{"formula": "Bi₇Ta₃O₁₈", "sg": "P1, No. 1", "case": "selenium at an interstitial site (Seᵢ)", "xc": "r²SCAN, against HSE06's band edges", "donor transition level below the conduction band minimum [eV]": 1.98, "acceptor energy level EA measured from the top of the valence band [eV]": 1.90, "ionisation energy of the defect's deepest level with respect to the closer band edge [eV]": 1.76}
{"formula": "Gd₂AuGe", "sg": "Amm2, No. 38", "xc": "DFT (r2SCAN)", "bulk modulus B0 [GPa]": 82}
{"formula": "Au8Sc7NbS16", "sg": "C2/m", "xc": "r²SCANh", "net spin moment [Bohr magnetons per atom]": 0.00}
{"formula": "Ho₂GaSb₄", "sg": "P-4m2, No. 115", "xc": "r²SCAN+rVV10", "remark": "4f levels left out", "theoretical band gap Eg [eV]": 0.00}
{"formula": "Cu₂BeSnTe₄", "sg": "Pmn2₁, No. 31", "xc": "r²SCAN+rVV10", "calculated density [g/cm^3]": 5.98, "decomposition energy ΔEd (compound minus competing phases) [meV per atom]": 28, "E_coh [eV per atom]": 3.42}
{"formula": "ScInO", "sg": "R-3m, No. 166", "xc": "vdW-DF3-opt2", "atomic volume [A^3/atom]": 17.5}
{"formula": "GeSeCl₂", "sg": "Pnna, No. 52", "xc": "r²SCAN+rVV10", "net spin moment [Bohr magnetons per atom]": 0.00}
{"formula": "Bi₃MnNb₁₂O₃₆", "sg": "P1, No. 1", "xc": "DFT (r2SCAN)", "G [GPa]": 64, "elastic modulus (E) [GPa]": 153}
{"formula": "(1 0 0) NdFeO₃ surface", "sg": "Pnma, No. 62", "xc": "DFT (r2SCAN)", "surface energy per unit area [J m-2]": 1.24}
{"formula": "BaLaAuS₃", "sg": "Pnma, No. 62", "xc": "DFT (r2SCAN)", "enthalpy of formation [eV per atom]": -1.81}
{"formula": "Hg11Cd12CrO24", "sg": "Cm", "xc": "DFT (r2SCAN)", "remark": "the magnetic order is undecided", "net spin moment [Bohr magnetons per atom]": 0.08}
{"formula": "CrGe", "sg": "P2₁3, No. 198", "xc": "DFT (r2SCAN)", "enthalpy of formation [eV per atom]": 0.06}
{"formula": "TiNiIr", "sg": "P6₃/mmc, No. 194", "xc": "DFT (r2SCAN)", "calculated density [g/cm^3]": 12.56, "decomposition energy ΔEd (compound minus competing phases) [meV per atom]": -4, "E_coh [eV per atom]": 6.21, "density of states at the Fermi energy [per eV per atom]": 0.60}
{"formula": "(1 1 0) Ti₄Co₄Ge₇ surface", "sg": "I4/mmm, No. 139", "case": "slab: large", "xc": "DFT (r2SCAN)", "OH adsorption energy using the regularized-restored SCAN (r²SCAN) functional [eV]": -0.79}
{"formula": "(01-12) Ca₂RhZn₆ surface", "sg": "R-3m, No. 166", "xc": "DFT (r2SCAN)", "surface energy per unit area [J m-2]": 0.94}
{"formula": "ZnAl₂Se₄", "sg": "I-4, No. 82", "xc": "hybrid DFT (HSE06)", "atomic volume [A^3/atom]": 24.4, "experiment": "volume 23.58 Å³/atom (diffraction)"}